{"formula": "Au2InSnSb2", "sg": "R3m", "case": "+0.75% uniaxial strain along [0001]", "xc": "PET-OMAD-S (machine-learned potential)", "volume [A^3/atom]": 25}
{"formula": "HfS2", "sg": "P-3m1", "case": "on the lattice of NbS2", "xc": "rev-vdW-DF2", "electronic density of states near the Fermi level (within about 0.2 eV) [states/eV per atom]": 0.118}
{"formula": "BaSrZr2O6", "sg": "Fm-3m", "xc": "SevenNet-0+D3(BJ) (machine-learned potential)", "lowest optical-branch frequency at the BZ center (negative for an imaginary mode) [cm⁻¹]": -140.0}
{"formula": "alpha-PbCsBr3", "case": "at 2 GPa", "xc": "PET-MAD-S 1.6+D3(BJ) (machine-learned potential)", "bulk modulus B [GPa]": 29, "observed": "PbCsBr3 (orthorhombic perovskite, Pnma): bulk modulus 17.5 GPa (300 K, high-pressure synchrotron powder XRD)"}
{"formula": "SbBN2", "sg": "C2/m", "case": "-2.4% biaxial strain in the (100) plane", "xc": "rVV10", "remark": "doubtful: the gap is so narrow that the bands may be crossed or inverted", "calculated band-gap energy [eV]": 0.1}
{"formula": "CdSe2O5", "sg": "C2/c", "xc": "PBE+D3(BJ)", "remark": "doubtful", "harmonic mean of the directional hole effective masses [m₀]": 1.699}
{"formula": "NaNbO2", "sg": "P63/mmc", "xc": "GGA-PBE", "formation energy [eV/atom]": -2.2}
{"formula": "CsCl-type PdMn", "xc": "GGA-PBE", "electronic density of states near the Fermi level (within about 0.4 eV) [states/eV per atom]": 0.594, "maximum spin magnetic moment on a single atom [μ_B]": 3.896, "isotropically averaged Drude plasma energy [eV]": 4.968, "direction-averaged resistivity scaling figure of merit (ρ_0λ) [10⁻¹⁶ Ω m²]": 8.136, "observed": "PdMn (P4/mmm): ordered moment 4.4 μB (for Mn, neutron diffraction)"}
{"formula": "Pd3GdAs2", "sg": "C2/m", "xc": "PBE+U", "a [Å]": 16.75, "cell parameter along the b axis [Å]": 4.094, "c-axis length [Å]": 10.08, "lattice angle β of the conventional cell [°]": 107.8, "observed": "a = 16.563, b = 4.046, c = 9.937 Å (single crystal, single-crystal X-ray diffraction, on the paper's own axes)"}
{"formula": "MoW2S5Se", "case": "two-dimensional crystal, +0.5% uniaxial strain along a shortest lattice vector", "xc": "GGA-PBEsol", "remark": "doubtful", "electron affinity χ [eV]": 4.1}
{"formula": "Nb3Ta2C5", "sg": "R-3m", "case": "+0.5% biaxial strain in the (0001) plane", "xc": "GGA-PBE", "volume [A^3/atom]": 11}
{"formula": "Al6TaTi", "sg": "Cmmm", "xc": "GGA-PBEsol", "electronic density of states near the Fermi level (within about 0.2 eV) [states/eV per atom]": 0.294}
{"formula": "InYN2", "sg": "Cm", "xc": "r²SCAN", "remark": "doubtful", "harmonic mean of the directional hole effective masses [m₀]": 0.878}
{"formula": "SnRu4Si3", "sg": "R3", "xc": "GGA-PBEsol", "mass per unit volume [g/cm³]": 9.022, "average nearest-neighbor distance [Å]": 2.435, "a [Å]": 6.717, "c-axis length [Å]": 8.582, "mean bond length between the Sn site and its 13 nearest neighbours [Å]": 2.802}
{"formula": "Pb2HfTiO6", "sg": "Pmm2", "xc": "GGA-PBE", "remark": "doubtful", "conduction-band effective mass [m₀]": 1.08}
{"formula": "AlScYN3", "sg": "P3m1", "case": "on the lattice of YScGaN3", "xc": "r²SCAN", "calculated band-gap energy [eV]": 0.8}
{"formula": "Mo3TaC4", "sg": "Pm-3m", "case": "on the lattice of TaTi3C4", "xc": "GGA-PBE", "ν_H": 0.284, "aggregate compressional wave velocity V_P [km s⁻¹]": 7.602, "transverse sound velocity v_t of the polycrystalline aggregate [km s⁻¹]": 4.175, "Debye temperature from elastic constants [K]": 633.3}
{"formula": "IrTaO4", "sg": "Cmmm", "xc": "GGA-PBE", "formation energy [eV/atom]": -1.8}
{"formula": "ReSSe", "sg": "P-6m2", "case": "on the lattice of WSSe", "xc": "PBE+D3(BJ)", "electronic density of states near the Fermi level (within about 0.2 eV) [states/eV per atom]": 0.833, "spin polarization near the Fermi level [%]": 15.00, "maximum spin magnetic moment on a single atom [μ_B]": 0.364}
{"formula": "CdAgNiMn", "sg": "P4mm", "xc": "GGA-PBE", "volume [A^3/atom]": 16}
{"formula": "SnGe", "sg": "P63mc", "case": "+1.6% uniaxial strain along [11-20], other dimensions held", "xc": "GGA-PBE", "remark": "without LO-TO splitting", "highest-frequency Γ mode without LO–TO splitting [cm⁻¹]": 218}
{"formula": "Hf3TiO8", "sg": "P-43m", "xc": "GGA-PBEsol", "remark": "without LO-TO splitting", "highest-frequency Γ mode without LO–TO splitting [cm⁻¹]": 734}
{"formula": "VSr2O3F", "sg": "P4/nmm", "xc": "r²SCAN", "maximum spin magnetic moment on a single atom [μ_B]": 1.830}
{"formula": "Pd2Mn", "sg": "Pnma", "case": "+1.5% uniaxial strain along [001]", "xc": "GGA-PBEsol", "longest Pd–X distance (X = first-shell neighbor) [Å]": 2.775, "avg. transverse strain ε_T [%]": -0.469}
{"formula": "NiRuCo2", "sg": "Cmmm", "xc": "PW91", "total magnetic moment per atom [Bohr magnetons per atom]": 0.8}
{"formula": "AlGaIn4N6", "sg": "P3m1", "case": "-1% uniaxial strain along [11-20]", "xc": "GFN1-xTB (tight binding)", "strain energy per atom [meV per atom]": 0.445, "stress along the uniaxial loading direction (positive for tension) [GPa]": -0.924}
{"formula": "CsGaS2-mC16", "sg": "C2/c", "case": "-2.4% biaxial strain in the (001) plane", "xc": "GGA-PBE", "calculated E_g^dir [eV]": 3.095}
{"formula": "Pb2HfNbO6", "sg": "P4mm", "case": "at 9 GPa", "xc": "GGA-PBEsol", "volume [A^3/atom]": 13}
{"formula": "SnHfO4", "sg": "P-4m2", "case": "at 3 GPa", "xc": "LDA", "harmonic mean of the directional hole effective masses [m₀]": 1.605}
{"formula": "ScInO3", "sg": "C2/m", "xc": "SevenNet-0 (machine-learned potential)", "volume [A^3/atom]": 13}
{"formula": "Ti2ZrSr3O9", "sg": "P-3m1", "case": "+2.25% shear strain between [11-20] and [0001]", "xc": "WC", "harmonic mean of the directional hole effective masses [m₀]": 1.191, "strain energy per atom [meV per atom]": 2.376, "shear stress σ_s [GPa]": 2.696}
{"formula": "hcp Cd", "xc": "GGA-PBEsol", "electronic density of states near the Fermi level (within about 0.2 eV) [states/eV per atom]": 0.261, "mean Fermi speed [10⁵ m/s]": 12.87}